At the r2SCAN+rVV10 level, LiMg₂P₂ in I4/mmm, #139 (remark: without LO-TO splitting) shows a maximum zone-center phonon frequency (no LO-TO splitting) of 352 cm⁻¹.

According to DFT-PBEsol, ordered Mg₀.₅Cd₀.₅Se in P3m1, #156 (remark: without LO-TO splitting) has a maximum zone-center phonon frequency (no LO-TO splitting) of 270 cm⁻¹.

At the DFT-r2SCAN level, tetragonal BaO₂ (remark: without LO-TO splitting) shows a maximum zone-center phonon frequency (no LO-TO splitting) of 911 cm⁻¹. Measurements on it find a highest zone-centre phonon of 843 cm⁻¹ (powder, Raman).

According to DFT-PBEsol, LiMgPdSn in F4̄3m, #216 (remark: without LO-TO splitting) has a maximum zone-center phonon frequency (no LO-TO splitting) of 351 cm⁻¹.

According to PET-OMAD-S (machine-learned potential), MgHg₂S₃ in I4̄m2, #119 (remark: without LO-TO splitting) has a maximum zone-center phonon frequency (no LO-TO splitting) of 344 cm⁻¹.

According to PET-OMAD-S (machine-learned potential), MgB2SnO6 in R-3 (remark: without LO-TO splitting) has a maximum zone-center phonon frequency (no LO-TO splitting) of 1222 cm⁻¹.

At the DFT-PBEsol level, Rb2SiF6 in Fm-3m (remark: without LO-TO splitting) shows a maximum zone-center phonon frequency (no LO-TO splitting) of 718 cm⁻¹. As measured, Rb2SiF6 (Fm-3m) has a highest zone-centre phonon of 732 cm⁻¹ (powder, infrared absorption in Nujol mull).

According to DFT-PBEsol, BaGaSnH in P3m1, #156 (remark: without LO-TO splitting) has a maximum zone-center phonon frequency (no LO-TO splitting) of 1170 cm⁻¹.

According to PET-OMAD-S (machine-learned potential), 2H-CuScO₂ (remark: without LO-TO splitting) has a maximum zone-center phonon frequency (no LO-TO splitting) of 739 cm⁻¹.

According to DFT-PBEsol, LiIrGa₂ in Fm3̄m, #225 (pressure: 12 GPa) (remark: without LO-TO splitting) has a maximum zone-center phonon frequency (no LO-TO splitting) of 427 cm⁻¹.

According to DFT-PBEsol, ordered Sc₀.₅In₀.₅N in P4/mmm, #123 (pressure: 3 GPa) (remark: without LO-TO splitting) has a maximum zone-center phonon frequency (no LO-TO splitting) of 520 cm⁻¹.

According to DFT-PBEsol, stishovite (SiO2) in P42/mnm (remark: without LO-TO splitting) has a maximum zone-center phonon frequency (no LO-TO splitting) of 926 cm⁻¹. In the lab, SiO2 (P42/mnm) shows a highest zone-centre phonon of 966.2 cm⁻¹ (Raman).